1. trigonal GaAlNP (space group P3m1), (11-20)-oriented surface, 6.9 Å thin film: PBEsol calculated band gap Eg 1.50 eV
2. orthorhombic cobalt nickel silicide CoNiSi4 (space group Imma): r2SCAN density of states N(E) averaged over approximately EF ± 0.4 eV 0.176 states/eV per atom
3. tetragonal Ni-Fe compound Ni3Fe (space group I4/mmm): PBE density of states N(E) averaged over approximately EF ± 0.4 eV 0.989 states/eV per atom, spin polarization P close to the Fermi level -57.86 %, maximum site-projected spin moment 2.826 μB; vs measured: Ni3Fe (Cu3Au type (L1_2), Pm-3m): ordered moment 2.97 μB (for Fe, 298 K, neutron diffraction and magnetization)
4. wurtzite AlN (space group P63mc), (10-10)-oriented surface, 10.8 Å thin film: HSE06+D3(BJ)-ATM CBM depth below vacuum 2.49 eV; vs measured: AlN (P63mc): electron affinity 1.9 eV
5. 1T-TiSe2 (space group P-3m1), neutral H interstitial, 27-atom cell: LDA density of states N(E) averaged over approximately EF ± 0.4 eV 0.353 states/eV per atom
6. orthorhombic CoNiGeSi (space group Pmm2), substitutional Cu on the Ni site, dopant: Cu, 25%: LDA (remark: doubtful: the average over energy may be far from the value at the Fermi level itself, and can even change the other way) density of states N(E) averaged over approximately EF ± 0.4 eV 0.493 states/eV per atom
7. zincblende InSb: PET-MAD-S 1.6 (machine-learned potential) volume 35.0 A^3/atom; vs measured: volume 33.98 Å³/atom (diffraction)
8. tetragonal Si3GeSn2 (space group I-4m2), (100)-oriented surface, H-terminated 8.3 Å slab: PBE ionization potential 4.50 eV
9. orthorhombic scandium aluminum nitride Sc3Al2N5 (space group Immm): PBE length of lattice vector a 3.069 Å, b 4.425 Å, cell length c 15.34 Å, crystal density 4.127 g cm⁻³, average nearest-neighbor distance ⟨dNN⟩ 2.135 Å, shortest interatomic distance d_min 2.095 Å
10. orthorhombic Fe-Co-Ni compound Fe2CoNi (space group Pmmm): PBE volume 11.3 A^3/atom
11. Hf5CN4 (space group Immm), Cl substituting for N (site 2 of 2), 12.5% Cl: PBEsol length of lattice vector a 3.235 Å, b 4.587 Å, cell length c 16.26 Å, doped-site bond distance d_avg, averaged over the 6 nearest neighbours 2.519 Å, per-atom volume change ΔV/V0 4.916 %
12. C40 NbSi2, (0001)-oriented surface, 4.4 Å thin film: PBEsol average nearest-neighbor distance ⟨dNN⟩ 2.564 Å, film thickness t from the outermost nuclear positions 2.296 Å, shortest interatomic distance d_min 2.564 Å
13. GdN (space group Fm-3m): PET-OMat-S (machine-learned potential) volume 15.5 A^3/atom; vs measured: volume 15.62 Å³/atom (diffraction)
14. rhombohedral gallium indium antimonide Ga3In2Sb5 (space group R3m), (11-20)-oriented surface, 8.9 Å thin film: PBEsol average nearest-neighbor distance ⟨dNN⟩ 2.689 Å, film thickness t from the outermost nuclear positions 7.713 Å, shortest interatomic distance d_min 2.626 Å
15. fcc La (space group Fm-3m), Cd substituting for La, 1 in 27: LDA density of states N(E) averaged over approximately EF ± 0.4 eV 1.687 states/eV per atom
16. Cu3Au-type MnPt3, (111)-oriented surface, 6.7 Å thin film: PBE E_vac − EF 5.17 eV
17. GeSiC2 (space group P-6m2), Bi substituting for Ge, 1 in 9: PET-OMat-S+D3(BJ) (machine-learned potential) (remark: doubtful: it relaxed to a cell whose proportions differ from the given one's by over 8%) substitutional energy 3.40 eV
18. Sr3Ti2RuO9 (space group P-3m1): PBEsol length of lattice vector a 5.505 Å, cell length c 6.746 Å, crystal density 5.661 g cm⁻³, average nearest-neighbor distance ⟨dNN⟩ 2.104 Å, mean Ti–neighbor distance (6 nearest neighbors) 1.943 Å
19. hexagonal nickel germanide Ni2Ge (space group P63/mmc): LDA calculated band gap Eg 0.00 eV
20. defect chalcopyrite CdAl2Te4: PBE0 calculated band gap Eg 2.98 eV
21. α-PbO: PBE0@PBE calculated widest band gap in the vicinity of the Fermi level 2.709 eV, calculated occupied-unoccupied gap 2.709 eV; vs measured: band gap 1.9 eV (tetragonal alpha-PbO, optical measurement)
22. monoclinic hafnium titanium sulfide HfTiS4 (space group P2/m), nanosheet, thickness 1 layer: PBE+D3(BJ) average nearest-neighbor distance ⟨dNN⟩ 2.455 Å, thickness t measured between outermost atomic centres 2.919 Å, length of lattice vector a 3.503 Å, b 6.057 Å
23. orthorhombic titanium platinum palladium silicide Ti2PtPdSi2 (space group Pmn21): PBE volume 14.9 A^3/atom
24. orthorhombic calcium iodide CaI2 (space group Pnnm), (001)-oriented surface, 13.7 Å thin film: r2SCAN average nearest-neighbor distance ⟨dNN⟩ 3.063 Å, film thickness t from the outermost nuclear positions 11.91 Å, shortest interatomic distance d_min 3.011 Å
25. B1 ZrN, neutral Zr vacancy, nitrogen-rich, 54 atoms/cell: optB88-vdW (remark: doubtful: it includes the strain energy of another functional's geometry) formation enthalpy -1.45 eV
26. orthorhombic C3Si7 (space group Imm2): PBEsol calculated band gap Eg 0.00 eV
27. chalcopyrite CuInSe2 (space group I-42d): PBE volume 25.5 A^3/atom; vs measured: volume 24.29 Å³/atom (diffraction)
28. triclinic Al2InGa3As2N4 (space group P1): PBEsol volume 14.7 A^3/atom
29. tetragonal Ta-Co-Ni compound Ta8Co3Ni (space group P422): PBEsol (remark: doubtful: it includes the strain energy of another functional's geometry) ΔH_mix relative to Ta2Co (I4/mcm) and Ta2Ni (I4/mcm) -5.627 meV/atom
30. orthorhombic barium strontium bismuth antimonide Ba2Sr2BiSb (space group Imm2): LAK (remark: doubtful: it includes the strain energy of another functional's geometry) ΔH_mix relative to Ba4BiSb (I4mm) and Sr4BiSb (I4mm) 23.59 meV/atom
31. thenardite (Na2SO4), neutral Na vacancy, relative to the pure elements, supercell of 42 atoms: PET-OMat-S (machine-learned potential) formation enthalpy 3.94 eV
32. monoclinic beryllium mercury zinc telluride BeHgZnTe3 (space group Cm), (010)-oriented surface, 8.5 Å thin film: LAK (remark: doubtful: it includes the strain energy of another functional's geometry) E_surf 0.23 J m-2